Calculated properties

## WTi (Cmmm), +3% biaxial strain in the (010) plane
PBEsol results
computed band gap E<sub>g</sub>: 0.00 eV

## Li2TaNbO6 (C2), -2% uniaxial strain along [010]
PBE0@PBE results
computed lowest direct band-gap energy E<sub>dir</sub>: 6.491 eV

## γ-P<sub>3</sub>N<sub>5</sub>, -1.2% biaxial strain in the (001) plane
PBEsol+D3(BJ) results
strain energy: 4.719 meV/atom
direction-averaged in-plane stress σ<sub>ip</sub> (positive for tension): -7.115 GPa

## WSO<sub>6</sub>, freestanding sheet
PBEsol results
remark: doubtful
electron work function: 8.61 eV

## InBAsSb (R3m), at 2 GPa
PBEsol results
atomic volume: 20.2 Å³ per atom

## AlTi<sub>2</sub>La<sub>3</sub>O<sub>9</sub> (P4/mmm), +2% biaxial strain in the (100) plane
r2SCAN results
atomic volume: 12.1 Å³ per atom

## In<sub>6</sub>PAs<sub>3</sub>Sb<sub>2</sub> (P3m1), +1.2% biaxial strain in the (0001) plane
SevenNet-0 (machine-learned potential) results
strain energy: 1.581 meV/atom
direction-averaged in-plane stress σ<sub>ip</sub> (positive for tension): 0.847 GPa

## Ti3VSi4 (Pmmm)
WC results
remark: doubtful: it includes the strain energy of another functional's geometry
formation energy from the elements: -0.54 eV/atom

## delta-CuTi (P4/mmm)
PBEsol results
density ρ: 6.778 g/cm^3
mean nearest-neighbour (NN) spacing: 2.657 Å
lattice constant a: 2.657 Å
c lattice constant: 3.866 Å
mean Ti-site bond distance (CN = 12): 2.683 Å
measured: a = 3.14, c = 2.856 Å (δ, L1_0); CuTi (amorphous): density = 6.25 g/cm³

## Pb<sub>5</sub>Rh<sub>3</sub>Fe (Fmmm)
PBE results
total magnetic moment per atom: 0.23 μB per atom

## MoAl<sub>2</sub>O<sub>6</sub> (P-31m)
HSE06@PBE results
computed lowest direct band-gap energy E<sub>dir</sub>: 3.926 eV

## ZnCdS<sub>2</sub> (P3m1), -3.6% uniaxial strain along [0001], other dimensions held
HSE06@PBE results
computed band gap E<sub>g</sub>: 2.64 eV

## δ-TiH<sub>2</sub> (Fm-3m)
PBE results
remark: doubtful: the cell is unstable against strain in DFT
C11: 132.1 GPa
C12: 148.5 GPa
C44: -2.74 GPa

## BiTaC2 (R3m)
MACE-MPA-0+D3(BJ) (machine-learned potential) results
remark: doubtful: it relaxed to a cell whose proportions differ from the given one's by over 8%; without LO-TO splitting
ω<sub>max</sub>(Γ): 487 cm⁻¹

## CoMoTi (Amm2)
PBE results
total magnetic moment per atom: 0.09 μB per atom

## Al<sub>2</sub>InAs<sub>3</sub> (P3m1), -3% biaxial strain in the (0001) plane, other dimensions held
MACE-MPA-0 (machine-learned potential) results
strain energy: 25.07 meV/atom
direction-averaged in-plane stress σ<sub>ip</sub> (positive for tension): -5.719 GPa

## Cr<sub>2</sub>Ti<sub>3</sub>N<sub>5</sub> (C2/m), -0.8% biaxial strain in the (010) plane
rVV10 results
mean density of states in a window of roughly ±0.2 eV centred on E<sub>F</sub>: 0.380 states/eV per atom
spin polarization near the Fermi level: -19.60 %
largest on-site spin moment: 2.069 Bohr magnetons

## Ge<sub>7</sub>Si (C2/m)
PBEsol results
atomic volume: 22.6 Å³ per atom

## Ti<sub>3</sub>NbO<sub>8</sub> (C222), -1% biaxial strain in the (001) plane
MACE-MPA-0 (machine-learned potential) results
atomic volume: 12.2 Å³ per atom

## Mg2SSe (P-4m2)
MACE-MPA-0 (machine-learned potential) results
atomic volume: 25.3 Å³ per atom

## Hf3S2Se3Te (P3m1)
r2SCAN+D3(BJ) results
lattice constant a: 3.732 Å
c lattice constant: 18.62 Å
density ρ: 7.129 g/cm^3
mean nearest-neighbour (NN) spacing: 2.629 Å
shortest S–neighbor distance in the first coordination shell: 2.546 Å
longest S bond length in the first coordination shell: 2.549 Å

## Sn<sub>3</sub>Ge<sub>3</sub>N<sub>8</sub> (Pm)
PBEsol results
remark: doubtful
directionally averaged hole effective mass (harmonic mean): 2.119 mₑ

## AlLuLa<sub>2</sub>O<sub>6</sub> (Pm)
r2SCAN results
computed band gap E<sub>g</sub>: 3.70 eV

## hexagonal Gd2O3 (P-3m1)
PET-OMat-S+D3(BJ) (machine-learned potential) results
atomic volume: 14.1 Å³ per atom
measured: Gd2O3 (Ia-3): volume = 15.70 Å³/atom (diffraction)